Computed values

crystal	space group	case	method	remark	result	experiment
NaBa2CuO4	I4/mmm	compare: mixture	DFT-PBE	-	volume per atom (PBE) 16.39 Å3/atom; formation energy (DFT-PBE) -1.799 eV atom⁻¹	-
Pb2ZrTiO6	I4mm	-	r2SCANh	-	calculated bandgap 3.4 eV	-
MgCoMnF6	Cmm2	-	r2SCAN+U	-	average volume per atom 12 Å3/atom	-
UAsN	P4/nmm	-	DFT-PBEsol	-	largest local moment 1.17 μ_B; magnetization 0.36 T; abs(P(E$_F$)) 86 %; energetic preference for ferromagnetism over the lowest-lying alternative ordering 11 meV per magnetic atom	-
Mn$_4$Fe$_3$Nb$_3$O$_{20}$ (manganese iron niobium oxide)	Cmmm, #65	-	r2SCAN+U	the magnetic order is undecided	magnetic moment per atom 0.1 μ_B/atom	-
PbLu2O4	Cmcm	-	DFT-HSE06	-	average volume per atom 15 Å3/atom	-
NdThOs$_3$Si$_3$ (neodymium thorium osmium silicide)	P4/nmm, #129	non-spin-polarized	DFT-r2SCAN	4f levels left out	calculated bandgap 0.0 eV	-
NbO$_2$I	Pnma, #62	-	r2SCAN+rVV10	-	average volume per atom 21 Å3/atom	-
orthorhombic Cu$_2$BaSe$_2$	-	-	r2SCAN+rVV10	-	average volume per atom 21 Å3/atom	volume 21.78 Å³/atom (diffraction)
ferberite (iron tungstate)	-	-	r2SCAN+U	-	calculated bandgap 1.8 eV	-
NbMoSi$_4$ (niobium molybdenum silicide)	P6$_2$22, #180	-	DFT-r2SCAN	-	mass density 5.99 g/cm^3; energy above the convex hull of competing phases 28 meV atom⁻¹; energy of cohesion 5.60 eV atom⁻¹; N(E$_F$) 0.25 per eV per atom	-
cesium tin chloride	Pnma, #62	non-spin-polarized	r2SCAN+rVV10	-	E$_{form}$ -1.7 eV atom⁻¹	-